Simulation summary

Compound & Symmetry & Case & expt. & Method & Computed VBM–CBM gap [eV] \\
\hline
Ir2Rh & I41/amd & (001) surface, 5.7 Å film & - & HSE06 hybrid DFT & 0.00 \\
intermetallic CaZr₄Zn₅ & P4/mmm, no. 123 & - & - & HSE06 hybrid DFT & 0.00 \\
cesium sodium scandium hydride (Cs₂NaScH₆) & - & (110) slab, t ≈ 9 Å, outermost H atoms replaced with I & - & HSEsol & 0.00 \\
intermetallic Pd₄Au₅ & I4/mmm, no. 139 & (110) slab, 12.0 Å thick film & - & HSE06 hybrid DFT & 0.00 \\
In₄AlP₂Sb₃ & Imm2, no. 44 & - & - & r2SCAN meta-GGA & 0.35 \\
intermetallic Ir₄Cu & I4/m, no. 87 & (101) slab, 6.4 Å thick film & - & r2SCAN meta-GGA & 0.00 \\
InGa₅Al₂P₂As₆ & Fmm2, no. 42 & - & - & r2SCAN meta-GGA & 1.24 \\
α-UO3 & P-3m1 & (10-10) surface, 13.0 Å film & UO3 (P-3m1): band gap = 2.26 eV (film, UV-vis spectroscopy) & HSE06 hybrid DFT & 3.07 \\